First-principles data

formula & symmetry & case & theory & remark & result & experiment \\
\hline
Zr$_8$O$_2$N$_3$ & C2/m, No. 12 & - & r2SCAN & - & thermal-conductivity-weighted median phonon mean free path at 300 K from r2SCAN BTE calculations 55.6 nm; relative weight of four-phonon processes in the scattering of heat-conducting phonons at 300 K (r2SCAN Boltzmann transport) 3.0 % & - \\
La5CO4 & Immm & - & Meep, on r²SCAN & - & contrast of the reticle's dense line/space pattern 100 %; mask ΔBF between two pitches 15.2 nm & - \\
Sc$_2$(SeO$_3$)$_2$(SeO$_4$) & P2$_1$/c, No. 14 & - & r²SCAN+rVV10 & - & G 31 GPa; elastic modulus 76 GPa & - \\
La$_3$Ga$_5$O$_{12}$ & Ia$\bar{3}$d, No. 230 & - & MPB, on r²SCAN with the gap of HSE06 & - & minimum center-to-center spacing of two waveguides at a wavelength of 450 nm 889 nm & - \\
Ce$_2$ZrO$_6$ & P$\bar{3}$m1, No. 164 & - & r²SCAN+rVV10 & - & cell volume per atom 12.5 Å³ per atom & - \\
CdZnTe$_2$ & I$\bar{4}$2d, No. 122 & - & r²SCAN+rVV10 & - & max. principal κ$_L$ (300 K, BTE, r2SCAN) 5.50 W/mK & - \\
Bi$_4$Te$_5$S & Cm, No. 8 & - & HSE06 & without spin-orbit coupling & computed band gap E$_g$ 0.91 eV & - \\
TmTaB4 & Pbam & (010) surface & r2SCAN & - & γ$_{surf}$ 2.76 J m⁻² & - \\
Sc2GeS & R-3m & - & HSE06 & - & magnetic moment per atom 0.00 Bohr magnetons per atom & - \\
IrCuAl2 & Cmme & - & isotropic Eliashberg theory in r²SCAN & - & r2SCAN superconducting transition temperature from isotropic Eliashberg theory 0.0 K & - \\
AlVSe$_2$O$_8$ & P2$_1$/c, No. 14 & temperature: 300 & r²SCAN+U+rVV10 & - & maximum directional κ$_L$ at 300 K from the r2SCAN+U phonon Boltzmann transport equation 3.94 W/mK; average κ$_L$ at 300 K without isotope scattering (r2SCAN+U, phonon BTE) 3.06 W/mK; four-phonon contribution to the total scattering rate of heat-carrying phonons at 300 K (BTE, r2SCAN+U) 7.0 %; MFP above which phonons contribute half of κ$_L$ at 300 K from the Boltzmann transport equation with r²SCAN+U 29.3 nm; BTE-calculated LTC along the a axis at 300 K using r2SCAN+U 2.25 W/mK; b-axis κ$_L$ at 300 K from the phonon BTE with r2SCAN+U 3.94 W/mK & - \\
La$_2$CdO$_2$ & I4/mmm, No. 139 & - & r2SCAN & the magnetic order is undecided & max. atomic moment 0.06 μB; magnetic polarization J 0.02 T; unsigned degree of spin polarisation at E$_F$ 40 % & - \\
Rb$_3$Mn$_2$Br$_7$ & I4/mmm, No. 139 & - & HSE06 & - & computed band gap E$_g$ 4.41 eV & - \\
BaSrTa2O7 & Immm & - & HSE06 & - & computed band gap E$_g$ 3.76 eV & - \\
Ba$_3$In$_4$O$_9$ & R32, No. 155 & - & HSE06 & - & computed band gap E$_g$ 3.15 eV & - \\
KNbCl$_6$ & C2/c, No. 15 & - & HSE06 & - & computed direct band gap 3.26 eV & - \\
Cd$_3$Te$_2$S & P3m1, No. 156 & gap: HSE06, wavelength: 589, thickness: 500 & r²SCAN with spin-orbit coupling, by independent particles and with the shift to HSE06's gap & - & spread of the absorption onset energy E$_{onset}$ between polarisations (with SOC) 0.30 eV; α at 589 nm with spin–orbit interaction 3.48 per μm; upper limit of solar power conversion efficiency (PCE) for a 500 nm film with SOC included 19.9 %; independent-particle electronic dielectric constant ε$_∞$ with SOC 6.89 & - \\
YAP (YAlO$_3$) & - & - & r²SCAN0 & - & cell volume per atom 10.0 Å³ per atom & YAlO3 (P63/mmc): volume 12.34 Å³/atom (diffraction) \\
CuHg$_2$BS$_4$ & I$\bar{4}$, No. 82 & - & the Wannier-Mott model (on r²SCAN's masses and permittivity) & - & E$_b$ (Wannier-Mott) 0.011 eV; Wannier exciton Bohr radius a$_X$ 66.0 angstrom & - \\
CdZn3Se4 & P-43m & - & r2SCAN & - & Fröhlich α$_e$ 0.39; large electron polaron binding energy 11.3 meV; electron large-polaron effective mass 0.126 m_e; dimensionless Fröhlich parameter α (holes) 0.96; hole Fröhlich polaron binding energy E$_{pol}$ 27.9 meV; effective mass of the large hole polaron 0.954 m_e & - \\
Sc2Zr3Ge4 & P21/c & - & r2SCAN & - & cell volume per atom 19.7 Å³ per atom & - \\
CaCdSn$_2$As$_4$(100) surface & I$\bar{4}$, No. 82 & - & r²SCAN+rVV10 & - & γ$_{surf}$ 0.63 J m⁻² & - \\
BaHf(BO$_3$)$_2$ & R$\bar{3}$c, No. 167 & - & HSE06, on the structure from r²SCAN, of the electrons alone, at long wavelengths & - & optical birefringence from the HSE06 hybrid functional 0.124; refractive index n (HSE06) 1.751 & - \\
Mn$_3$Rh$_{13}$ & Amm2, No. 38 & - & r²SCAN+DMFT at 600 K with a fixed double counting, paramagnetic, with an assumed rate for phonons & - & electrical resistivity at 600 K from dynamical mean-field theory 32.2 uOhm cm; paramagnetic DMFT Seebeck coefficient at 600 K 1 μV K⁻¹ & - \\
Ni$_2$Si & P$\bar{6}$2m, No. 189 & - & r2SCAN & - & bulk modulus B 216 GPa & Ni2Si (orthorhombic Pbnm, Pnma): bulk modulus 147 GPa (x-ray diffraction) \\
LaSiTe$_3$ & P2$_1$/c, No. 14 & - & r2SCAN & - & formation energy per atom -1.02 eV per atom & - \\
Sc$_4$Cr$_2$O$_9$ & P$\bar{3}$c1, No. 165 & - & r²SCAN+U & - & cell volume per atom 11.0 Å³ per atom & - \\
AuGaSe$_2$ & Cc, No. 9 & - & rev-vdW-DF2 & - & cell volume per atom 24.2 Å³ per atom & - \\
Au2TeSe2 & C2/m & - & r²SCAN+rVV10 & - & formation energy per atom 0.10 eV per atom & - \\
SrTiTeO$_6$ & P312, No. 149 & - & HSE06 & - & magnetic moment per atom 0.00 Bohr magnetons per atom & - \\
Ca5As3 & P63/mcm & - & r²SCAN, with independent particles & - & imaginary part of the film's refractive index at 248 nm 1.79; film RI at 248 nm 1.81 & - \\
SrNd$_2$O$_4$ & Fd$\bar{3}$m, No. 227 & - & a thermal average over PBEsol's bands (fitted to HSE06's) & - & m*$_{cond}$ (electrons, HSE06 bands) 0.466 m_e & - \\